monoclinic PtPd₂NiGe₄ (Pm), ε_biax = -1.5% in the (001) plane
functional: PBE
maximum first-shell Ni–neighbour separation r_max: 2.557 angstrom
ε_⊥ (normal to the (001) plane): 1.869 %

cubic Cs₂AgTiF₆ (Fm-3m)
functional: PBEsol
remark: doubtful: the average over energy may be far from the value at the Fermi level itself, and can even change the other way
near-Fermi-level density of states (DOS, window half-width ≈ 0.2 eV): 0.769 states/eV per atom

Y2TaNbO8 (C2)
functional: PBEsol
unit cell dimension a: 6.959 angstrom
b-axis length: 10.90 angstrom
cell length c: 5.047 angstrom
crystal density: 6.643 g/cm3
mean nearest-neighbour distance: 1.959 angstrom
lattice parameter β (conventional cell): 130.8 °

rhombohedral YFe₃ (R-3m), ε_biax = -1.6% in the (0001) plane
functional: MACE-MPA-0 (machine-learned potential)
E_strain: 4.241 meV/atom
mean in-plane normal stress in the tension-positive convention: -2.745 GPa

Hf4S5SeTe2 (P3m1), at 2 GPa
functional: PBE+D3(BJ)
unit cell dimension a: 3.551 angstrom
cell length c: 24.59 angstrom
crystal density: 7.471 g/cm3
mean nearest-neighbour distance: 2.607 angstrom

orthorhombic RbNiPbF₇ (Cmcm)
functional: PBE+U
heat of formation: -2.46 eV per atom

rock salt MnS, ε_biax = -2.4% in the (001) plane
functional: PBE
remark: not the ground state
magnetization M: 2.20 μB per atom

Ga6PAs2Sb3 (Pm), +1% uniaxial strain along [010]
functional: PBEsol
maximum first-shell P–neighbour separation r_max: 2.477 angstrom

monoclinic W₃Mo₅N₈ (Cm)
functional: PBEsol
near-Fermi-level density of states (DOS, window half-width ≈ 0.4 eV): 0.391 states/eV per atom

monoclinic TiPtS₄ (C2/m)
functional: LDA
theoretical bandgap: 0.00 eV

orthorhombic Ba₂Sb (Pnma)
functional: revPBE+D3(BJ)
theoretical bandgap: 0.00 eV

ZrLiSiAs (P4/nmm)
functional: SevenNet-l3i5 (machine-learned potential)
bulk elastic modulus: 89 GPa

trigonal In₂GaSb₃ (P3m1)
functional: PET-OMat-S (machine-learned potential)
remark: without LO-TO splitting
highest phonon wavenumber at q = 0 (without LO–TO splitting): 192 1/cm

rhombohedral AgCuCl₂ (R3m), at 1.5 GPa
functional: PBE
unit cell dimension a: 3.850 angstrom
cell length c: 20.80 angstrom
crystal density: 4.520 g/cm3
mean nearest-neighbour distance: 2.357 angstrom
minimum first-shell distance around Ag: 2.514 angstrom
maximum first-shell Ag–neighbour separation r_max: 2.608 angstrom

monoclinic SnPtS₄ (P2/m)
functional: HSE06
theoretical minimum direct band gap: 1.757 eV

monoclinic ZnWO₄ (P2/c), (001) plane strained biaxially by +1%, remaining dimensions unchanged
functional: HSE06@PBE
theoretical bandgap: 4.64 eV

PbSrTi2O6 (Fm-3m)
functional: r2SCAN
heat of formation: -3.03 eV per atom

RbLuSe2 (R-3m), -1.5% uniaxial strain along [0001]
functional: PBE
lowest zone-center optical phonon frequency (negative if imaginary): 66.18 1/cm

rock salt ZrN (Fm-3m)
functional: PBE
volume: 12.3 Å^3/atom
observed: volume 11.99 Å³/atom (diffraction)

tetragonal BaPbSn₂O₆ (P4/mmm)
functional: MS2
theoretical minimum direct band gap: 2.401 eV

SnGeSi2O8 (Cmm2), -1% biaxial strain in the (001) plane
functional: MACE-MPA-0 (machine-learned potential)
E_strain: 2.368 meV/atom
mean in-plane normal stress in the tension-positive convention: -4.085 GPa

trigonal SnSi₃ (P3m1), in the GeSi₃ lattice
functional: MACE-MPA-0 (machine-learned potential)
C44: 24.07 GPa

rhombohedral CdCu₄S₅ (R3m)
functional: BLYP
heat of formation: -0.25 eV per atom

monoclinic LiAg₂ (P2/m), uniaxially strained by +1.5% along [010]
functional: LDA
remark: without LO-TO splitting
highest phonon wavenumber at q = 0 (without LO–TO splitting): 385 1/cm